KTlO2 [P63/mmc] by DFT-PBEsol (remark: doubtful) -> average ε_∞ 4.974, n_∞ (orientational average) 2.230
BiAgCuKCl6 [R3, #146] by DFT (r2SCAN) -> average ε_∞ 3.309, n_∞ (orientational average) 1.819, optical anisotropy Δn (n_e − n_o) -0.248
Ag2Na2Br3I [P4/mmm, #123] by SG4 -> average ε_∞ 4.830, n_∞ (orientational average) 2.198
YNa2SbTe4 [P2/m, #10] by r2SCAN+D3(BJ)-ATM -> average ε_∞ 9.462, n_∞ (orientational average) 3.076
Mg2SiO4 [P-3m1, #164], +3% equibiaxial strain in (0001) by AM05 -> average ε_∞ 2.796, n_∞ (orientational average) 1.672, optical anisotropy Δn (n_e − n_o) 0.013; vs measured: unstrained Mg2SiO4 (forsterite, Pnma): size of the birefringence 0.035 (at 589 nm); unstrained Mg2SiO4 (olivine): refractive index 1.651 (at 589 nm, mean index)
Zn3CdMg2O6 [P3m1, #156], under biaxial strain of +1.6% in the (10-10) plane, other dimensions fixed by DFT-PBEsol (remark: doubtful) -> average ε_∞ 4.946, n_∞ (orientational average) 2.224
CdTe [R3m, #160] by DFT-PBEsol (remark: doubtful) -> average ε_∞ 8.734, n_∞ (orientational average) 2.955; vs measured: CdTe (F-43m): electronic permittivity 7.13; CdTe (zincblende, F-43m): refractive index 2.7 (298 K)
GaAl2As3 [C222] by DFT-PBEsol (remark: doubtful) -> average ε_∞ 10.80, n_∞ (orientational average) 3.287
TiRbFrCl6 [F-43m, #216] by EV93 -> average ε_∞ 2.975, n_∞ (orientational average) 1.725, optical anisotropy Δn (n_e − n_o) 0.000
rock-salt PbTe, +2.25% uniaxial strain parallel to [110] by N12 (remark: doubtful) -> average ε_∞ 27.21, n_∞ (orientational average) 5.216; vs measured: unstrained PbTe (Fm-3m): electronic permittivity 32.8, refractive index 5.73 (extrapolated to infinite wavelength)
BaPb3O4 [I4mm] by DFT (LDA) -> average ε_∞ 5.899, n_∞ (orientational average) 2.429, optical anisotropy Δn (n_e − n_o) -0.173
Sr2Ca4GeO8 [I4/mmm] by DFT (r2SCAN) -> average ε_∞ 3.393, n_∞ (orientational average) 1.842, optical anisotropy Δn (n_e − n_o) 0.007
CdInAlSe3Te [P1] by DFT-PBEsol (remark: doubtful) -> average ε_∞ 7.955, n_∞ (orientational average) 2.821
La2Br4ICl [Amm2] by DFT-PBEsol -> average ε_∞ 4.418, n_∞ (orientational average) 2.102
VTlK2Se4 [I-42m, #121], P = 1 GPa by r2SCAN+D3(BJ) -> average ε_∞ 6.138, n_∞ (orientational average) 2.478
Al3Ir3ZrHf2Mg3 [Imm2, #44] by DFT-PBEsol -> average ε_∞ 18.61, n_∞ (orientational average) 4.314
In3ScO6 [Pmn21, #31] by DFT-PBEsol -> average ε_∞ 5.742, n_∞ (orientational average) 2.396
KSeO4 [P-1, #2] by DFT-PBEsol -> average ε_∞ 2.499, n_∞ (orientational average) 1.581
AlAgSeS [I212121, #24] by DFT-PBEsol -> average ε_∞ 6.746, n_∞ (orientational average) 2.597
Au4CsRbP2 [I-4m2, #119] by r2SCAN+D3(BJ)-ATM (remark: doubtful) -> average ε_∞ 8.598, n_∞ (orientational average) 2.932
Mg6HgO7 [R-3m] by DFT-PBEsol -> average ε_∞ 4.125, n_∞ (orientational average) 2.031
Cd5S3Se2 [I-4m2, #119] by DFT (r2SCAN) (remark: doubtful) -> average ε_∞ 5.912, n_∞ (orientational average) 2.432
Rb4H2O2BrCl [Pm] by DFT-PBEsol -> average ε_∞ 2.548, n_∞ (orientational average) 1.596
Ca3Sr3GeS8 [R-3m, #166] by DFT-PBEsol (remark: doubtful) -> average ε_∞ 5.375, n_∞ (orientational average) 2.318
K2ThAu2Te4 [C2/m] by DFT-PBEsol (remark: doubtful) -> average ε_∞ 8.700, n_∞ (orientational average) 2.950
wolframite-type TaGaO4 by DFT (LDA) -> average ε_∞ 5.074, n_∞ (orientational average) 2.253
Zn6SSe2Te3 [Pm] by DFT-PBEsol (remark: doubtful) -> average ε_∞ 8.238, n_∞ (orientational average) 2.870
NbLaCa2O6 [R3, #146], under biaxial strain of +2% in the (0001) plane, other dimensions fixed by GAM -> average ε_∞ 4.426, n_∞ (orientational average) 2.104, optical anisotropy Δn (n_e − n_o) -0.068
GeS2 [P41212, #92] by DFT (r2SCAN) -> average ε_∞ 5.630, n_∞ (orientational average) 2.373, optical anisotropy Δn (n_e − n_o) -0.050; vs measured: GeS2 (amorphous): refractive index 2.2 (at 589 nm)
Cs3Ag2I [P4/mmm] by DFT (r2SCAN) (remark: doubtful) -> average ε_∞ 5.481, n_∞ (orientational average) 2.341
Al2ScF9 [P-3m1, #164] by AM05 -> average ε_∞ 2.031, n_∞ (orientational average) 1.425, optical anisotropy Δn (n_e − n_o) 0.006
SrSn2Br5Cl [Cm], on the lattice of SrPb2Br5Cl by DFT-PBEsol -> average ε_∞ 4.503, n_∞ (orientational average) 2.122